- SrLaPdIn (F-43m): GGA-PBEsol cell volume per atom 27.2 Å³ per atom
- Mg3Zn3S2Se2Te2 (C2): GGA-PBEsol cell volume per atom 24.9 Å³ per atom
- Ta2Nb2Pt (Cm), +2.4% axial strain in the [010] direction: r²SCAN a 10.02 Å, b 3.482 Å, lattice parameter c 7.085 Å, ρ_calc 14.10 g/cm3, avg. NN distance r_NN 2.817 Å, shortest Pt nearest-neighbour distance 2.842 Å
- YGaF6 (Fm-3m), +2% biaxial strain parallel to (001), zero out-of-plane strain: TASK calculated band-gap energy 9.24 eV
- CsKGe2F6 (Pm): SevenNet-l3i5+D3(BJ) (machine-learned potential) cell volume per atom 20.7 Å³ per atom
- Re3SnGe2 (P6/mmm): LDA (VWN) (remark: doubtful) density of states within about 0.2 eV of the Fermi energy 0.869 states/eV per atom
- LuMgNO (P4/mmm): GGA-PBEsol electron effective mass m* 0.17 mₑ
- GeSi4C5 (Imm2): GGA-PBEsol polycrystalline transverse sound velocity 6.836 km/s, θ_D from the mean sound velocity 1019 K
- LaAuZnP2 (P3m1): HSE06 (remark: without LO-TO splitting) maximum zone-center phonon frequency (no LO-TO splitting) 286 1/cm
- CuCN2 (Cmcm), keeping the NiCN2 lattice: HSE12s (remark: doubtful: a missing or small moment may come from starting with too little spin, or none) calculated band-gap energy 0.00 eV
- CrC (Cmcm): SCAN+rVV10 density of states within about 0.2 eV of the Fermi energy 0.549 states/eV per atom, mean magnitude of the group velocity on the Fermi surface 3.815 10⁵ m/s
- CaCu2Au3 (P6/mmm), on the lattice of CaCu2Zn3: vdW-DF2 density of states within about 0.2 eV of the Fermi energy 0.318 states/eV per atom
- A15 Ti3Pd: HISS+SOC density of states within about 0.2 eV of the Fermi energy 0.763 states/eV per atom
- NdCuP2 (I-4m2): GGA-PBEsol cell volume per atom 17.7 Å³ per atom
- Mg2Al2S3Te2 (P-3m1): r2SCAN+D3(BJ) direction-averaged hole mass m_h (harmonic mean) 0.371 mₑ
- Sr6S5Se (C2/m), +2.25% biaxial strain parallel to (001), zero out-of-plane strain: GGA-PBEsol (remark: without LO-TO splitting) maximum zone-center phonon frequency (no LO-TO splitting) 223 1/cm
- Ti2Pt2NiCuAl2 (P-4m2): SevenNet-l3i5 (machine-learned potential) (remark: doubtful: it relaxed to a cell whose proportions differ from the given one's by over 8%) wavenumber of the lowest-lying optical phonon at the Brillouin zone centre (negative if imaginary) -88.92 1/cm
- NiSi (Pmmn), +3.38% [001]/[010] shear strain: HSE06 (remark: without LO-TO splitting) maximum zone-center phonon frequency (no LO-TO splitting) 421 1/cm; vs expt.: NiSi (Pnma): highest zone-centre phonon 398 cm⁻¹ (film, Raman scattering at room temperature)
- LuRhH6 (R-3m): PET-OMat-S (machine-learned potential) C44 19.30 GPa, Poisson's ratio (Hill) 0.274, longitudinal acoustic velocity (polycrystalline average) 4.151 km/s, polycrystalline transverse sound velocity 2.315 km/s, θ_D from the mean sound velocity 385.6 K
- MgHgZn3Se5 (R3m): MACE-MPA-0 (machine-learned potential) Voigt–Reuss–Hill shear modulus 19.49 GPa, Young's modulus (Voigt–Reuss–Hill average) 51.73 GPa, C11 76.80 GPa, C12 39.02 GPa, C13 30.99 GPa, C33 94.00 GPa
- TiSn3S4Se4 (P3m1): DD-r2SCANH calculated direct band gap 0.992 eV
- BaLaZr2O5 (P4/mmm), keeping the BaLaTi2O5 lattice: r2SCAN+D3(BJ)-ATM calculated band-gap energy 0.00 eV
- MnPd5 (Cmmm): r²SCAN cell volume per atom 14.9 Å³ per atom
- In4Al2AsPSb4 (C2), under 2 GPa: SevenNet-l3i5 (machine-learned potential) cell volume per atom 30.0 Å³ per atom